Computed values

Within SevenNet-0 (machine-learned potential), Cr3ReFe2Al2 (Fmmm) is found to have a cell volume per atom of 12.2 Å^3/atom.
When TiPd2Sn (Fm-3m) is measured, a = 6.335 Å (cubic MnCu2Al-type full Heusler, 300 K, powder XRD). Within DFT (r2SCAN), Heusler TiPd2Sn (Fm-3m) is found to have a crystallographic density D$_x$ of 9.532 g/cm3, an average nearest-neighbor distance ⟨d$_{NN}$⟩ of 2.779 Å, a lattice parameter a of 6.418 Å and a mean distance d$_{avg}$ of the 8 nearest atoms from the Ti site of 2.779 Å.
CaMg$_2$Sb$_2$O$_8$ (P$\bar{3}$, trigonal) was studied in hybrid DFT (HSE06), where its conduction-band effective mass equals 0.46 m_e.
SrMg$_4$Sc (F$\bar{4}$3m, cubic) was studied in WC, where its Voigt-Reuss-Hill Poisson ratio ν$_{VRH}$ equals 0.260, its polycrystalline P-wave velocity equals 5.143 km/s, its S-wave velocity of the polycrystalline material equals 2.929 km/s and its Debye characteristic temperature from elastic data equals 326.1 K.
Within DFT (r2SCAN), GaAlIn2Sb4 (Cm) is found to have a crystallographic density D$_x$ of 5.271 g/cm3, an average nearest-neighbor distance ⟨d$_{NN}$⟩ of 2.707 Å, a lattice parameter a of 14.88 Å, a lattice constant b of 4.485 Å, a cell length c of 7.794 Å and a β (conventional cell) of 99.91 °.
Experimentally, Ta2Co (I4/mcm) has a band gap of 0 eV (C16, a metal, no gap). Within hybrid DFT (HSE06), Ta2Co (I4/mcm) is found to have a calculated bandgap of 0.00 eV.
Ta$_3$Li$_2$ (I4/mmm, tetragonal) was studied in DFT (PBEsol), where its single-crystal elastic constant C33 equals 68.03 GPa, its single-crystal elastic constant C44 equals 27.30 GPa, its Voigt-Reuss-Hill Poisson ratio ν$_{VRH}$ equals 0.283, its polycrystalline P-wave velocity equals 3.214 km/s, its S-wave velocity of the polycrystalline material equals 1.769 km/s and its Debye characteristic temperature from elastic data equals 227.5 K.
As measured, YNbO4 (M fergusonite (monoclinic), C2/c) at ambient pressure has a highest zone-centre phonon of 815 cm⁻¹ (powder, Raman-active modes only, Raman spectroscopy). YNbO4 (P2/c) (at 2.5 GPa) was studied in DFT (r2SCAN) (remark: without LO-TO splitting), where its highest Γ-point phonon frequency equals 812 cm⁻¹.
Measurements on Zn2GeO4 (willemite, R-3) find a band gap of 4.6 eV. zinc orthogermanate (Zn$_2$GeO$_4$) (Imma, orthorhombic) was studied in HISS, where its calculated smallest direct gap equals 4.594 eV.
Within WC, LuAuO2 (P63/mmc) is found to have a calculated smallest direct gap of 2.507 eV.
Zr$_3$CoPtNiAl$_3$ (P$\bar{6}$, hexagonal) was studied in DFT (PBEsol), where its compression modulus equals 157 GPa.
cadmium silicon diphosphide (CdSiP$_2$) (I$\bar{4}$2d, tetragonal) ([100] axis strained uniaxially by +1.5%) was studied in DFT-LDA, where its energy difference ΔE with respect to the unstrained lattice equals 1.133 meV/atom and its σ (uniaxial, tension positive) equals 1.246 GPa.